Volume: calculated and measured

### BaEr2S4 (Pnma)
| source | value | notes |
|---|---|---|
| r²SCAN | 25.2 Å³/atom | calculated |
| measured | 24.88 Å³/atom | 100 K, diffraction |

### C16H22N2O5 (P1)
| source | value | notes |
|---|---|---|
| r2SCAN+rVV10 | 8.37 Å³/atom | calculated |
| measured | 9.39 Å³/atom | 293 K, diffraction |

### C4H4N6S4Zn (P212121)
| source | value | notes |
|---|---|---|
| r2SCAN+rVV10 | 13.07 Å³/atom | calculated |
| measured | 13.62 Å³/atom | 293 K, diffraction |

### BaFe2O4 (Cmc21)
| source | value | notes |
|---|---|---|
| r²SCAN | 15.39 Å³/atom | calculated |
| HSE | 15.59 Å³/atom | calculated |
| r2SCAN+U | 15.58 Å³/atom | calculated |
| measured | 15.40 Å³/atom | diffraction |